DFT results

1. cubic Bi2SbAs (space group Fd-3m), (210) surface: r2SCAN+rVV10 (remark: perhaps lowered by a distortion) surface energy 0.49 J/m²
2. hexagonal CdPa2C (space group P63/mmc): DFT (PBEsol) net moment 0.00 μB per atom
3. α-NbBiO4: DFT (r2SCAN) computed band gap 3.47 eV [measured: band gap 3.08 eV (powder, diffuse reflectance)]
4. Sr2Bi2ZnTi3O12 (space group R3): DFT (r2SCAN) shear modulus 56 GPa, Young's modulus 144 GPa
5. monoclinic Ti2Ga2O7 (space group C2/m): DFT (r2SCAN) volume 11.8 Å³ per atom
6. BaSrMgP2 (space group Cmc21), (130) surface: r2SCAN+rVV10 surface energy 0.73 J/m²
7. triclinic CuGd3O6 (space group P-1): derived from displacements and Berry phases for the dielectric response (r2SCAN+U) mean frequency of the polar vibrations 127 cm⁻¹
8. ZrGeO4 (space group I41/amd): DFT (r2SCAN) bulk modulus 212 GPa [measured: ZrGeO4 (I41/a): bulk modulus 238 GPa]
9. monoclinic Hg2TlCl5 (space group P21/m): hybrid DFT (HSE06) computed least direct gap 4.02 eV, computed band gap with spin-orbit coupling 3.77 eV
10. monoclinic BiRhMg (space group P21/c): Meep, on r2SCAN+rVV10 contrast of the mask's dense lines 93.0 %, mask's difference in best focus between two pitches 10.8 nm
11. Ag2MgGeS4 (space group I-42m), (101) surface: DFT (r2SCAN) surface energy 0.48 J/m²
12. cubic AuScSi (space group F-43m): DFT (r2SCAN) density 7.77 g/cm³, energy above competing phases 201 meV/atom, cohesive energy 4.64 eV/atom